{"formula": "MnFe3PtNi3", "sg": "Imm2, #44", "xc": "r2SCAN", "computed energy gap [eV]": 0.00}
{"formula": "Cu2InAlO4", "sg": "P2/m, #10", "case": "under an applied pressure of 3 GPa", "xc": "LDA", "computed energy gap [eV]": 1.11}
{"formula": "Pb2CdBr6", "sg": "P-31m, #162", "case": "-1.5% [11-20] uniaxial strain, lateral dimensions fixed", "xc": "rev-vdW-DF2", "computed energy gap [eV]": 2.71}
{"formula": "AgPb2GaS4", "sg": "Pmn21, #31", "xc": "HSE06", "computed energy gap [eV]": 2.10}
{"formula": "rock-salt KBr", "sg": "Fm-3m", "case": "+3% uniaxial strain along [111], other dimensions held", "xc": "evGW0@r2SCAN", "computed energy gap [eV]": 7.65, "experimental value": "unstrained KBr (rock salt, Fm-3m): band gap 7.4 eV (mostly low-temperature values)"}
{"formula": "HfAl2F8", "sg": "C2/m", "xc": "HSE06", "computed energy gap [eV]": 3.96}
{"formula": "β-berlinite (aluminium phosphate)", "case": "ε_biax = +2% in the (0001) plane", "xc": "r2SCAN", "computed energy gap [eV]": 6.17, "experimental value": "unstrained AlPO4 (phase not stated): optical gap 8.1 eV"}
{"formula": "Pt3Ni3Cd2", "sg": "Pmmm, #47", "xc": "HSE06", "computed energy gap [eV]": 0.00}
{"formula": "YZrNO2", "sg": "I212121", "xc": "HSE06", "computed energy gap [eV]": 3.45}
{"formula": "NiAs-type titanium monotelluride", "case": "under an applied pressure of 1.5 GPa", "xc": "HSE06", "computed energy gap [eV]": 0.00}
{"formula": "antiperovskite Sr3SnO", "sg": "Pm-3m", "xc": "TPSSh", "computed energy gap [eV]": 0.00}
{"formula": "BiTaO4", "sg": "C2/m", "xc": "HSE06+D3(BJ)", "computed energy gap [eV]": 2.63, "experimental value": "BiTaO4 (P-1): band gap 3.06 eV (powder, UV-vis diffuse reflectance)"}
{"formula": "Zr3NbAl2C2", "sg": "P-3m1, #164", "case": "P-3m1-ordered, unlike-pair fraction 0%", "xc": "MS0", "computed energy gap [eV]": 0.00}
{"formula": "Sc3CoGa", "sg": "P63/mmc", "xc": "mBEEF", "computed energy gap [eV]": 0.00}
{"formula": "WRuCoSi3", "sg": "Pmm2", "xc": "r2SCAN", "computed energy gap [eV]": 0.00}
{"formula": "CaLaPt2Si4", "sg": "Amm2, #38", "xc": "r2SCAN", "computed energy gap [eV]": 0.00}
{"formula": "MgCrBr6", "sg": "R-3, #148", "xc": "PBEsol", "computed energy gap [eV]": 0.00}
{"formula": "V2W4C3N3", "sg": "P3m1, #156", "xc": "PBEsol+SOC", "computed energy gap [eV]": 0.00}
{"formula": "IrCo6Ti5", "sg": "Cmmm, #65", "xc": "PBEsol+DMFT", "computed energy gap [eV]": 0.00}
{"formula": "Cs2AgAuTe2", "sg": "P-6m2, #187", "xc": "HSE12", "computed energy gap [eV]": 0.46}
{"formula": "trirutile-type MgBi2O6", "case": "ε_biax = +1% in the (001) plane", "xc": "r2SCANh", "computed energy gap [eV]": 0.77, "experimental value": "unstrained MgBi2O6 (trirutile, P42/mnm): band gap 1.66 eV (powder, UV-Vis diffuse reflectance)"}
{"formula": "Sn2Re2Se5Te3", "sg": "P3m1, #156", "xc": "HSE12s", "computed energy gap [eV]": 0.00}
{"formula": "Lu2ZnSi2", "sg": "Immm, #71", "xc": "HSE06", "computed energy gap [eV]": 0.00}
{"formula": "ZrRuFeSn", "sg": "P-43m, #215", "xc": "r2SCAN", "remark": "doubtful: the gap is so narrow that the bands may be crossed or inverted", "computed energy gap [eV]": 0.13}
{"formula": "Rn", "sg": "Fm-3m, #225", "case": "starting from the R-3m structure", "xc": "DD-r2SCANH", "computed energy gap [eV]": 8.28}
{"formula": "Ti2Rh4Ni2B", "sg": "I4/mmm, #139", "case": "ε_[110] = -1%, uniaxial", "xc": "HSE06", "computed energy gap [eV]": 0.00}
{"formula": "V5CoSi2", "sg": "P-4m2, #115", "xc": "HISS+SOC", "computed energy gap [eV]": 0.00}
{"formula": "CaPbSeS", "sg": "P4mm, #99", "xc": "HSE06", "computed energy gap [eV]": 0.98}
{"formula": "BaPd2S4", "sg": "P21/m", "xc": "evGW0@PBEsol", "computed energy gap [eV]": 1.65}
{"formula": "CaRuCuSi2", "sg": "I-4m2", "case": "-0.5% biaxial strain in the (001) plane", "xc": "HSE06", "computed energy gap [eV]": 0.00}
{"formula": "CO2 (carbon dioxide)", "sg": "P42/mnm, #136", "xc": "LDA", "computed energy gap [eV]": 6.32}
{"formula": "Pb2STe", "sg": "Fddd, #70", "case": "I41/amd-ordered", "xc": "r2SCAN", "computed energy gap [eV]": 0.62}